Al<sub>2</sub>In<sub>4</sub>P<sub>2</sub>Sb<sub>3</sub>As (space group Pm)
functional: TPSSh
remark: doubtful: it includes the strain energy of another functional's geometry
energy of mixing from In2AlPAs2 and In2AlPSb2 in the Pm structure: 4.050 meV/atom

Zr<sub>2</sub>HfSTe<sub>5</sub> (space group Cm)
functional: LDA
remark: doubtful: it includes the strain energy of another functional's geometry
formation energy: -0.98 eV per atom

GaMg<sub>2</sub>Ca<sub>3</sub> (space group C2/m), lithium substituting for gallium, 1 of 6 replaced
functional: r2SCAN
density of states within about 0.4 eV of the Fermi level: 0.668 states/eV per atom

Al<sub>3</sub>CoTa<sub>2</sub> (space group P6<sub>3</sub>/mmc)
functional: HSE06
remark: doubtful: it includes the strain energy of another functional's geometry
formation energy: -0.36 eV per atom

HfMg<sub>2</sub>O<sub>4</sub> (space group Fd-3m), nitrogen substituting for oxygen, 12.5% N-doped
functional: HSE06
calculated widest gap near the Fermi level: 3.636 eV
calculated gap between filled and empty levels: 0.000 eV
net spin moment of the cell: 1 μB
largest spin moment on one atom: 0.672 μB

Sn<sub>3</sub>InAg (space group C2/m), (001)-oriented surface, 5.8 Å thick film
functional: LDA
remark: doubtful: it includes the strain energy of another functional's geometry
surface energy: 0.45 J/m²

CuAgBa<sub>2</sub> (space group R3m), neutral copper-site vacancy, supercell size: 28 atoms, reference: pure elements
functional: PBEsol
formation energy: 0.30 eV

SnAuMg<sub>2</sub> (space group P4/mmm), (110)-oriented surface, 9.2 Å thick film
functional: HSE03+SOC
work function: 3.74 eV

Zn<sub>2</sub>AuLa<sub>3</sub> (space group P4/mmm), (110)-oriented surface, 10.5 Å thick film
functional: HISS
density of states within about 0.2 eV of the Fermi level: 0.621 states/eV per atom

delafossite CuLaO<sub>2</sub> (space group R-3m), lutetium substituting for lanthanum, 1 of 8 replaced
functional: r2SCAN
substitution energy: 0.10 eV

WMo4S8Se2 (space group Cm)
functional: HSE06+D3(BJ)
calculated widest gap near the Fermi level: 0.876 eV
calculated gap between filled and empty levels: 0.876 eV

In4GaAl2As7 (space group P1), neutral Al vacancy (site 1 of 2), 28-atom cell
functional: LDA
calculated gap between filled and empty levels: 0.000 eV

MgHgO2 (space group C2/c), (001) surface, 5.3 Å film
functional: HSE06
ionization potential: 6.67 eV

Ta3V3Rh2 (space group R32), (10-10) surface, 4.0 Å film
functional: HSE06
calculated band gap: 0.00 eV

Pb<sub>2</sub>OF<sub>2</sub> (space group P4<sub>2</sub>/nmc)
functional: HSE06
lattice constant a: 8.294 Å
lattice constant c: 5.772 Å
density: 7.836 g/cm³
mean distance to the nearest neighbour: 2.347 Å
shortest distance between two atoms: 2.224 Å
experiment: a = 8.155, c = 5.722 Å (diffraction), density = 8.16 g/cm³ (single crystal, measured density)

ordered Zr<sub>0.125</sub>Ti<sub>0.875</sub>N (space group Cmmm), oxygen substituting for nitrogen (site 1 of 3), 1 of 16 replaced
functional: MACE-MPA-0 (machine-learned potential)
substitution energy: -1.74 eV